First-principles data

NiCu2 (space group P-62m) | r²SCAN | density of states within about 0.2 eV of the Fermi level 0.593 states/eV per atom
Mg2Zn3Te5 (space group I-4m2), +1.5% uniaxial strain parallel to [110] | r²SCAN+D4 | volume 30.4 Å³ per atom
CuTaGe (space group I4/mmm) | GGA-PBEsol | density of states within about 0.2 eV of the Fermi level 0.262 states/eV per atom | shear modulus (Hill average) 82.29 GPa | Young's modulus (Hill average) 216.1 GPa | elastic constant C11 273.0 GPa | elastic constant C12 152.4 GPa | elastic constant C13 153.7 GPa
FeCo (space group Amm2) | HISS (remark: doubtful: it relaxed to a cell whose proportions differ from the given one's by over 8%) | volume 12.9 Å³ per atom [experiment: FeCo (Pm-3m): volume = 11.66 Å³/atom (diffraction)]
Sr2TlInBr6 (space group R3) | GGA-PBEsol (remark: doubtful) | hole mass (harmonic mean over directions) 3.523 m_e
Cd2HgZnSeS3 (space group Pmm2) | GGA-PBEsol | longitudinal speed of sound in a polycrystal 3.923 km/s | transverse speed of sound in a polycrystal 1.846 km/s | elastic Debye temperature 213.9 K
HfW2O8 (space group P-3m1), under biaxial strain of +1.6% in the (0001) plane | r²SCAN+D3(BJ) (remark: doubtful: it relaxed to a cell whose proportions differ from the given one's by over 8%; without LO-TO splitting) | highest zone-center phonon frequency 1047 cm⁻¹
FeCu4S4 (space group I-42m), 3 GPa | GGA-PBEsol | volume 15.6 Å³ per atom